DFT results

Within DFT (PBEsol), BaIn2 (space group #74) is found to have a formation enthalpy of -0.55 eV/atom. Within HSE06 hybrid DFT, Ag2CuNbSe4 (space group #23) is found to have a calculated direct gap Eg^dir of 2.02 eV. When KPd2O3 (R-3m) is measured, the volume is 16.66 Å³/atom (293 K, diffraction). Within r2SCAN meta-GGA, KPd2O3 (space group #166) is found to have a V/N of 16.6 Å^3/atom. Within r2SCAN+rVV10, In2SnTe4 (space group #82) is found to have a V/N of 35.3 Å^3/atom. KPd2H2 (space group #164) was studied in r2SCAN meta-GGA, where its net magnetic moment μ equals 0.00 μB per atom. SrCaSb (space group I4/mmm) (no spin) was studied in r2SCAN meta-GGA, where its K0 equals 35 GPa. Within r2SCAN+rVV10, Ca3Al2Ir2O12 (space group #1) is found to have a net magnetic moment μ of 0.00 μB per atom. CaPb2WO6 (space group #146) was studied in r2SCAN meta-GGA, where its V/N equals 14.4 Å^3/atom. Mg6Zr4As5Se5 (space group #164) was studied in r2SCAN+rVV10, where its V/N equals 20.4 Å^3/atom. Within r2SCAN meta-GGA, Co3Ni3BP2 (space group #189) is found to have a ρ of 7.92 g/cm³, an energy relative to competing phases of 67 meV/atom, an E_coh of 4.92 eV/atom and an electronic density of states at the Fermi level N(EF) of 0.58 per eV per atom. Within r2SCAN+rVV10, Tl3Bi2O4Cl3 (space group #123) is found to have a shear modulus μ of 23 GPa and a Young's modulus of elasticity of 60 GPa. Within r2SCAN meta-GGA, Sr2PtCrO6 (space group #14) is found to have a calculated band-gap energy of 0.10 eV.